compound; space group; case; theory; remark; result; expt.
monoclinic YIn5N6; P2/m; -; PBE; doubtful: it includes the strain energy of another functional's geometry; ΔEf -0.01 eV atom⁻¹; -
hcp Tc; -; -; MACE-MPA-0 (machine-learned potential); -; B0 292 GPa; bulk modulus 281 GPa
2H-InAs; -; at a pressure of 3 GPa; r²SCAN; -; calculated band gap 0.39 eV; InAs (wurtzite, P63mc): band gap 0.44 eV (nanostructure, 300 K, polarized photocurrent spectroscopy)
tetragonal CuZrWO6; P4_2nm; biaxially strained by -1% in the (110) plane; PBEsol; -; out-of-plane strain normal to (110) 0.685 %; -